DFT results

Formula & Space group & Case & Functional & Remark & Result & experiment \\
\hline
Ir5InAl4 & P4/mmm & Tl substituting for In, 1 in 4 & DFT (PBEsol) & - & density of states within about 0.4 eV of the Fermi level 0.226 states/eV per atom & - \\
tetragonal Hf2PdCu2 & P4/mbm & Ag substitutional on Pd, 1 in every 6 substituted & HSE12s & - & density of states within about 0.4 eV of the Fermi level 0.668 states/eV per atom & - \\
Ti4TaRu & C2/m & (010) surface, 8.9 Å film & vdW-DF3-opt1 & - & density of states within about 0.2 eV of the Fermi level 1.335 states/eV per atom & - \\
tetragonal BeOsSi & I4mm & - & PET-OMat-S+D3(BJ) (machine-learned potential) & - & bulk modulus 259 GPa & - \\
PtAuCuIn & I-4m2 & (100) surface, 4.0 Å film & r2SCAN meta-GGA & - & computed band gap 0.0 eV & - \\
tetragonal Cd4OF6 & P42/nmc & H substitutional on F (site 1 of 2), 1 in every 24 substituted & HSE06 hybrid DFT & - & substitution energy 4.0 eV & - \\
monoclinic TaRu6Al5 & C2/m & Au substitutional on Ru (next to 7 Al, 6 Ru and 1 Ta), 1 in every 18 substituted & DFT (PBEsol) & - & substitution energy -0.1 eV & - \\
monoclinic Ga3Al3N5P & Pm & neutral missing Ga atom (site 2 of 3), 24-atom host supercell & r2SCAN meta-GGA & - & net spin moment of the cell 1 μB; largest spin moment on one atom 0.551 μB & - \\
orthorhombic Pd6AgAl2 & Fmmm & - & vdW-DF-cx & doubtful: it includes the strain energy of another functional's geometry & formation energy -0.5 eV/atom & - \\
purple plague (AuAl2) & Fm-3m & Ga substitutional on Al, 1 in every 16 substituted & r2SCAN meta-GGA & - & density of states within about 0.4 eV of the Fermi level 0.284 states/eV per atom & - \\
tetragonal TaMo2 & P4/mmm & (110) surface plane, 9.0 Å thick & SevenNet-0 (machine-learned potential) & - & surface energy 2.3 J/m2 & - \\
orthorhombic Sr2PtPd3Si4 & C222 & - & DFT (PBEsol) & - & density of states within about 0.4 eV of the Fermi level 0.476 states/eV per atom & - \\
tetragonal Sc2NbPt9 & P4/mmm & - & HSE06 hybrid DFT & - & density of states within about 0.4 eV of the Fermi level 0.296 states/eV per atom & - \\
NbTi5C6 & P-3m1 & neutral O interstitial, 48-atom cell & HISS & - & density of states within about 0.4 eV of the Fermi level 0.137 states/eV per atom & - \\
CdHgZn3Te5 & P1 & neutral Te interstitial, 30-atom cell, from the pure elements & DFT (PBEsol) & - & formation energy 1.9 eV & - \\
BaLa3 & - & (11-20) slab, thickness ~11 Å, Eu replacing the outermost Ba atoms & HSE12s & - & work function 2.8 eV & - \\
orthorhombic Pb3SnSe3Te & Amm2 & neutral missing Pb atom (next to 5 Se and 1 Te), 32-atom host supercell & HSE06 hybrid DFT & - & computed widest gap near the Fermi level 0.433 eV; computed gap between filled and empty levels 0.000 eV & - \\
tetragonal Mn2Ga5 & P4/mbm & (100) surface plane, 8.7 Å thick & HSE06 hybrid DFT & - & magnetic moment 1.0 μB/atom & - \\
Cs2CaCd2O4 & C2/m & - & HSE06 hybrid DFT & - & computed widest gap near the Fermi level 2.747 eV; computed gap between filled and empty levels 2.747 eV & - \\
CsMnO6At & P312 & neutral Cu interstitial, 27-atom cell & r2SCAN meta-GGA & - & computed widest gap near the Fermi level 0.302 eV; computed gap between filled and empty levels 0.000 eV & - \\
tetragonal Sr3Ni4Sb4 & I-42m & - & SOGGA & - & density of states within about 0.4 eV of the Fermi level 0.667 states/eV per atom & - \\
delafossite copper gallium oxide & - & - & SCAN+rVV10 & - & computed widest gap near the Fermi level 1.254 eV; computed gap between filled and empty levels 1.254 eV & band gap = 2.55 eV (powder, optical absorption) \\
trigonal Ni2Ag2Cu2Al9 & P3m1 & - & HSE06 hybrid DFT & - & density of states within about 0.4 eV of the Fermi level 0.191 states/eV per atom & - \\
tetragonal MgY2ScC & P4/mmm & neutral missing Y atom, 30-atom host supercell & r²SCAN+D3(BJ) & - & density of states within about 0.4 eV of the Fermi level 0.856 states/eV per atom & - \\